First-principles data

Within r²SCAN, Ca7FePt24O48 in Cmmm is found to have a shear modulus G of 73 GPa and a Young's modulus of elasticity of 197 GPa.

Hf7Re(P2O7)8 in P1 was studied in r²SCAN, where its shear modulus G equals 37 GPa and its Young's modulus of elasticity equals 76 GPa.

Zr3N2 in R-3c was studied in r²SCAN, where its crystal density equals 6.93 g/cm³, its energy relative to competing phases equals 31 meV per atom, its cohesive energy (E_coh) equals 6.90 eV atom⁻¹ and its total density of states (TDOS) at EF equals 0.38 per eV per atom.

Within G0W0 with spin-orbit coupling, TiW2O8 in C2/m is found to have a theoretical energy band gap of 4.04 eV.

Within r2SCAN+rVV10, Ba3MgTl in Cmcm is found to have a net spin moment of 0.00 Bohr magnetons per atom.

Ag2HfTe3 in C2/m was studied in derived from HSE06, and from the study of doping limits (r2SCAN+rVV10, against HSE06's band edges), where its doping-limit window width equals 0.49 eV.

Within r²SCAN, MgZr8 in Cmcm is found to have a shear modulus G of 39 GPa and a Young's modulus of elasticity of 101 GPa.

A (001)-oriented surface of TlLaTiO4 in P4/nmm was studied in band alignment in G0W0 (on r2SCAN's bands), where its ionisation energy of the most stable surface (G₀W₀) equals 5.56 eV and its G0W0 electron affinity equals 1.56 eV.

The (001) surface of HfPtZn in Cmcm was studied in GGA-PBEsol, where its E_vac − EF equals 4.28 eV.

Pb4TeBr6 in Imm2 (no spin) was studied in r2SCAN+rVV10, where its theoretical energy band gap equals 1.95 eV.

Experimentally, MgNb2O6 (Pbcn) has an optical gap of 4.2 eV (single crystal, 15 K, optical absorption edge). MgNb2O6 in P42/mnm was studied in r²SCAN, where its theoretical direct gap Eg^dir equals 2.66 eV.

A (11-23)-oriented surface of Ta2Mo5 in R-3m was studied in r²SCAN, where its specific surface energy equals 3.40 J/m^2.

Within r²SCAN, ZnBeS2 in R3m is found to have a net spin moment of 0.00 Bohr magnetons per atom.

Within r²SCAN, a neutral S vacancy in perovskite BaZrS3 in Pnma (S-rich) is found to have a ΔEf of 3.13 eV.

Within Slack's formula on r2SCAN+U's elastic constants, Zn4Cr3Sb(P2O7)4 in P1 is found to have a lattice thermal conductivity estimated with the Slack equation at room temperature of 1.4 W/(m K).

A (100)-oriented surface of Sr2BeSi2O7 in P-421m was studied in r²SCAN, where its specific surface energy equals 1.20 J/m^2.

K2SrZn2O4 in C2/m was studied in r²SCAN, where its crystal density equals 3.95 g/cm³, its energy relative to competing phases equals 9 meV per atom and its cohesive energy (E_coh) equals 3.83 eV atom⁻¹.

In the lab, MoSe2 (3-layer polytype, R3m) shows an optical gap of 1.4 eV (nanostructure, 2 layers, 4 K, photoluminescence). Within HSE, 3R-MoSe2 in R3m is found to have a theoretical energy band gap of 1.41 eV.

Zr3Cu4Ge2 in P-62m was studied in RPBE, where its RPBE adsorption energy of H equals -0.75 eV.

Within GGA-PBEsol, SrZnBi2 in I4/mmm is found to have a cell volume per atom of 28.4 Å³/atom.

Sc3Te in Cmcm was studied in r²SCAN, where its bulk modulus B0 equals 69 GPa.

Within r2SCAN+rVV10, a neutral Cu vacancy in Y4CuTe3 in Cmmm (Cu-rich) is found to have a ΔEf of 0.74 eV.

Within HSE, Al7C3N3 in P63mc is found to have a theoretical energy band gap of 0.00 eV.

Within r²SCAN, NaIr2O6 in P-31m is found to have a cell volume per atom of 13.0 Å³/atom.

A (100)-oriented surface of Mg2AgAl in Cmcm was studied in r²SCAN, where its E_vac − EF equals 3.13 eV.

Within r²SCAN, a (001)-oriented surface of scheelite-type HfGeO4 is found to have a CO adsorption energy with the functional used in this calculation of -0.34 eV.

Within the study of adsorption in HSE06+D4 (starting from r2SCAN's structures), a (0001)-oriented surface of MgHfO3 in R-3 is found to have an E_ads(F) from HSE06+D4 of 2.055 eV.

Within r2SCAN+rVV10, LiSn3Te4 in Cmmm is found to have a net spin moment of 0.00 Bohr magnetons per atom.

Within HSE, BaMg2O3 in Cmc21 is found to have a theoretical direct gap Eg^dir of 5.14 eV, a crystal density of 4.30 g/cm³ and an energy relative to competing phases of 76 meV per atom.

Within GGA-PBEsol, Zr4NiP in P4/mcc is found to have a formation enthalpy of -0.72 eV atom⁻¹.

Within r²SCAN, a (10-10)-oriented surface of LuZn3N3 in P63/mmc is found to have a specific surface energy of 1.34 J/m^2.

Measurements on Ag (Fm-3m) find a volume of 16.87 Å³/atom (diffraction). Within r²SCAN, Ag in Fm-3m (no spin) is found to have a cell volume per atom of 17.3 Å³/atom.